Q: What does r²SCAN give for CdHg2ZnTe4 in I-4?
A: The me* is 0.04 m0.

Task: estimate the LDA result for antiperovskite Co3InN (remark: doubtful: it includes the strain energy of another functional's geometry).
Answer: E_f -0.22 eV/atom

Q: What does HISS+SOC give for BaZnCuSi in R3m?
A: The mean density of states in a window of roughly ±0.2 eV centred on EF is 0.535 states/eV per atom and the ⟨vF⟩ is 4.748 10⁵ m/s.

Q: What does r²SCAN give for Cd4HgZnTe6 in P3m1, trigonal?
A: The E_f is -0.49 eV/atom.

Task: estimate the BEEF-vdW result for MnSe2 (manganese diselenide) in P6_3/mmc, hexagonal (remark: not the ground state).
Answer: lowest q = 0 optical phonon frequency ν_opt (minus sign if imaginary) 22.65 cm^-1

Task: estimate the PET-OMAD-S (machine-learned potential) result for VMo in Fd-3m.
Answer: E_f -0.12 eV/atom

Q: What does MACE-MPA-0 (machine-learned potential) give for Ca2NbO4 in I4/mmm, tetragonal (remark: without LO-TO splitting)?
A: The highest Γ-point phonon frequency is 636 cm^-1.

Task: estimate the PBEsol result for CsHgBiF6 in P312, trigonal.
Answer: V/N 23.0 Å³/atom

Task: estimate the PBEsol result for BaLa2Se3 in P-3m1, trigonal.
Answer: elastic modulus C33 90.88 GPa, elastic modulus C44 51.53 GPa, Poisson's ratio νH in the Hill approximation 0.283, polycrystalline longitudinal sound velocity 4.130 km/s, S-wave velocity of the polycrystalline material 2.270 km/s and θD^el 244.1 K

Q: What does CHGNet 0.3.0 (machine-learned potential) give for Be (beryllium) in P6_3/mmc, hexagonal (under +3.6% shear between [0001] and [11-20])?
A: The energy relative to the unstrained structure is 0.805 meV atom⁻¹ and the τ is 0.820 GPa.

Q: What does PBEsol give for SrPbMo2O8 in I-4?
A: The static εr is 17.7.

Q: What does PBEsol give for TaIr2B4 in Immm, orthorhombic (in the unit cell of TaCo2B4)?
A: The mean density of states in a window of roughly ±0.2 eV centred on EF is 0.157 states/eV per atom.

Task: estimate the TASK result for Cs2KIrO6 in Fm-3m, cubic.
Answer: calculated direct gap Eg,dir 1.018 eV

Q: What does PET-OMat-S (machine-learned potential) give for HfZr3O8 in P2/m, monoclinic?
A: The lowest q = 0 optical phonon frequency ν_opt (minus sign if imaginary) is 79.92 cm^-1, the isotropic average of the lattice thermal conductivity tensor at room temperature is 9.904 W/(m K) and the isotropic average of the lattice thermal conductivity tensor at room temperature in the absence of isotopic disorder is 9.984 W/(m K).

Task: estimate the rev-vdW-DF2 result for Ta3Nb in Fm-3m, cubic.
Answer: V/N 18.0 Å³/atom

Q: What does PBEsol give for FeN in I4/mmm?
A: The V/N is 8.0 Å³/atom.
When FeN (F-43m) is measured, the volume is 9.99 Å³/atom (diffraction).